r²SCAN run on Ti2CN (P63/mmc) finished: V/N = 10.0 Å³/atom
r²SCANh run on Ag8PbMg16CdGa6S32 (P222) finished: V/N = 22.5 Å³/atom
B3LYP run on triclinic Be1 Ca1 Cd11 O24 Zn11 (P1, #1) finished: V/N = 14.3 Å³/atom
r²SCAN+U run on Fe7In(P2O7)4 (P1) finished: V/N = 11.4 Å³/atom
r²SCAN+rVV10 run on CsTa3Te3 (P21/m) finished: V/N = 30.7 Å³/atom
r²SCAN+rVV10 run on orthorhombic Cs₅BiWO₃ (cesium bismuth tungsten oxide) (Cmc2₁, #36) finished: V/N = 41.6 Å³/atom
r²SCAN run on monoclinic FeAl₇Nb₈O₃₂ (iron aluminum niobium oxide) (Pm, #6) finished: V/N = 11.9 Å³/atom
HSE06+D3 run on tetragonal La1 P1 Sr1 Te1 (P4/nmm, #129) finished: V/N = 30.4 Å³/atom
r²SCAN run on tetragonal Ti₅Si₄ (titanium silicide) (P4₁2₁2, #92) finished: V/N = 15.1 Å³/atom
r²SCAN+rVV10 run on Ba5Bi2S2 (Cmc21) finished: V/N = 40.8 Å³/atom
r²SCAN+rVV10 run on tetragonal TiS (titanium sulfide) (P4/nmm, #129) finished: V/N = 15.4 Å³/atom; vs measured: TiS (R-3m): volume = 14.86 Å³/atom (diffraction)
r²SCAN+rVV10 run on orthorhombic HgBe₂Te₃ (mercury beryllium telluride) (Imm2, #44) finished: V/N = 25.8 Å³/atom
r²SCAN run on orthorhombic La-Os-Pt-Al compound La₂OsPtAl₂ (Pmc2₁, #26) finished: V/N = 21.4 Å³/atom
r²SCAN run on orthorhombic Pt₂RhSi (platinum rhodium silicide) (Cmcm, #63) finished: V/N = 15.0 Å³/atom
r²SCAN run on AgHfTe (P4/nmm) finished: V/N = 22.1 Å³/atom
r²SCAN run on trigonal C2 N1 Ta1 Tc1 W1 (P3m1, #156) finished: V/N = 10.4 Å³/atom
r²SCAN run on FeB3 (P63/mmc) finished: V/N = 7.6 Å³/atom
r²SCAN run on tetragonal Pd-Pt-Sn compound Pd₄Pt₄Sn (I4/mmm, #139) finished: V/N = 15.5 Å³/atom
r²SCAN run on tetragonal Al1 Cd2 Cu1 S8 Zn4 (P4̄2m, #111) finished: V/N = 20.6 Å³/atom
r²SCAN run on Li22Be10O21 (C2) finished: V/N = 7.8 Å³/atom
r²SCAN+rVV10 run on orthorhombic Ca3 Ge1 S2 Se2 (Cmc2₁, #36) finished: V/N = 24.3 Å³/atom
r²SCAN run on hexagonal Al2 N1 Na1 O2 (P6₃/mmc, #194) finished: V/N = 9.0 Å³/atom
r²SCAN run on hexagonal NaY₄C₃ (sodium yttrium carbide) (P6₃/mmc, #194) finished: V/N = 22.2 Å³/atom
r²SCAN+U+rVV10 run on CuReO4 (P-3) finished: V/N = 16.9 Å³/atom